| formula | space group | system | measured | method | magnetization M [Bohr magnetons per atom] |
|---|---|---|---|---|---|
| TaVS5 (tantalum vanadium sulfide) | I4mm | in the TaNbS5 lattice | - | GGA-PBEsol | 0.08 |
| Mn2IrCoGe2 (manganese iridium cobalt germanide) | P-6m2 | - | - | LDA | 0.95 |
| BiFe2SbO6 | Cm | +2% biaxial strain in the (100) plane | - | r²SCAN | 1.00 |
| Fe-Mn-Cd-Pb compound FeMnCdPb | P4mm | external pressure of 6 GPa | - | GGA-PBEsol | 1.42 |
| Pb3Mn2O6 (lead manganese oxide) | R-3c | - | - | PBE+U | 0.18 |
| Mn-Fe-Ni compound MnFeNi6 | Fm-3m | - | - | AM05 | 1.21 |
| Fe-Co-Ni compound FeCo2Ni | Pmmm | - | - | GGA-PBEsol | 1.58 |
| Pd-Fe-Co-Ni compound PdFeCoNi | Pmm2 | - | Fe0.25Co0.25Ni0.25Pd0.25 (alloy, Fm-3m): saturation moment per atom 1.478 μB (magnetization isotherm at 50 K) | GGA-PBEsol | 1.35 |
| Co-Pd compound CoPd | Cmmm | - | CoPd (phase not stated): saturation moment per atom 1.16 μB | GGA-PBEsol | 1.08 |
| Fe2CoZn | P4/mmm | on the lattice of Fe2CoAl | - | GGA-PBE | 1.64 |
| CdMnSeTe | Cm | - | - | HSE | 0.00 |
| Pr2CuO4 (praseodymium cuprate) | I4/mmm | +3.6% [100]/[001] shear strain | - | LDA (VWN) | 0.50 |
| stannite copper manganese tin sulfide | - | (100) in-plane biaxial strain of +1.5%, no out-of-plane cell relaxation | unstrained Cu2MnSnS4 (I-42m): saturation moment per atom 0.5875 μB (in a saturating field, 1.4 K, vibrating-sample magnetometry) | WC | 0.62 |
| Hf-Mn compound HfMn | P-6m2 | - | - | r²SCAN+rVV10 | 0.00 |
| Mo3ReS5Se3 | P3m1 | +1.6% biaxial strain in the (0001) plane, other dimensions held | - | GGA-PBE | 0.04 |
| NaMnNO4 | Pnma | - | - | PBE+U | 0.00 |
| MgFe3B2 (magnesium iron boride) | P6422 | - | - | GGA-PBE | 0.83 |
| VPtSe2Te2 | P2/m | - | - | rev-vdW-DF2 | 0.24 |
| CrNbO4 | Cmmm | +2.25% uniaxial strain along [010], other dimensions held | - | r²SCAN | 0.50 |
| Fe-Pt-Ni compound Fe2PtNi | Pmm2 | - | - | GGA-PBEsol | 1.55 |
| WReS4 | P-6m2 | - | - | LDA | 0.00 |
| K3Fe2Cl7 (potassium iron chloride) | I4/mmm | - | - | HSE | 0.67 |
| PtPdFe2 | Pmmm | - | - | WC | 1.65 |
| FeCr2S2Se2 | C2/m | (001) in-plane biaxial strain of +1.6%, no out-of-plane cell relaxation | - | vdW-DF-C09 | 0.29 |